{"formula": "hexagonal Gd2O2S", "experiment": "volume 17.12 Å³/atom (diffraction)", "xc": "r2SCAN meta-GGA", "volume [Å³/atom]": 17.2}